DFT results

HfTi2C3 [I4/mmm] | PBEsol | density: 7.978 g/cm³ | mean distance to the nearest neighbour: 2.138 Å | lattice constant a: 3.129 Å | lattice constant c: 13.19 Å | mean distance from the Ti site to its 6 nearest neighbours: 2.198 Å
Nb2MoN3 [P-6m2] | PBEsol | calculated band gap: 0.0 eV
In [I4/mmm] | r2SCAN | density of states within about 0.4 eV of the Fermi level: 0.410 states/eV per atom
InAl2N3 [P3m1] | PBE | volume: 12 Å³/atom
LaAl2Ge2 [P-3m1] | WC | density of states within about 0.2 eV of the Fermi level: 0.366 states/eV per atom
Ag [Fm-3m] | PBEsol | lattice constant a: 4.054 Å | density: 10.75 g/cm³ | mean distance to the nearest neighbour: 2.867 Å | mean distance from Ag to its 12 nearest neighbours: 2.867 Å; vs lab value: a = 4.09 Å (fcc, in calcined multiphase oxide composite powder, XRD Rietveld refinement), density = 10.5 g/cm³ (pure)
Y4PS3 [Pm-3m] | LDA | volume: 20 Å³/atom
zinc-blende InP [F-43m], -1.5% uniaxial strain along [111] | SCAN | energy relative to the unstrained cell: 2.616 meV/atom | uniaxial stress, positive in tension: -1.939 GPa
ordered In0.5Al0.5P0.5As0.5 [P3m1], +1.5% biaxial strain in the (0001) plane, other dimensions held | HSE06@PBE | calculated band gap: 1.8 eV
A15 Ta3Sn | PBEsol | density of states within about 0.2 eV of the Fermi level: 1.123 states/eV per atom
alpha-Ca | r2SCAN | density of states within about 0.2 eV of the Fermi level: 1.176 states/eV per atom | mean Fermi velocity: 4.596 10⁵ m/s | Drude plasma energy (mean over directions): 4.624 eV | resistivity times mean free path, ρλ (mean over directions): 12.81 10⁻¹⁶ Ω m²
LiAlGe [P4/nmm] | PBEsol | calculated band gap: 0.0 eV
SrGe2 [P6/mmm] | PBE | volume: 27 Å³/atom; vs lab value: SrGe2 (P-3m1): volume = 25.11 Å³/atom (diffraction)
ordered Mg0.5Zn0.5O [P4/mmm], +0.8% biaxial strain in the (110) plane | r2SCAN | calculated band gap: 2.3 eV; vs lab value: Mg0.5Zn0.5O (alloy): band gap = 4.5 eV (film, metastable solid solution)
α-GaN, +0.75% biaxial strain in the (0001) plane | PBE | volume: 12 Å³/atom; vs lab value: unstrained GaN (P63mc): volume = 11.52 Å³/atom (diffraction)
D022 TiAl3, at 3 GPa | PBEsol | lattice constant a: 3.784 Å | lattice constant c: 8.480 Å | density: 3.523 g/cm³ | mean distance to the nearest neighbour: 2.676 Å | shortest distance from Al to its first shell of neighbours: 2.676 Å | longest distance from Al to its first shell of neighbours: 2.842 Å; vs lab value: TiAl3 (DO22, I4/mmm) at ambient pressure: a = 3.854, c = 8.584 Å (powder diffraction); TiAl3 (I4/mmm) at ambient pressure: density = 3.35 g/cm³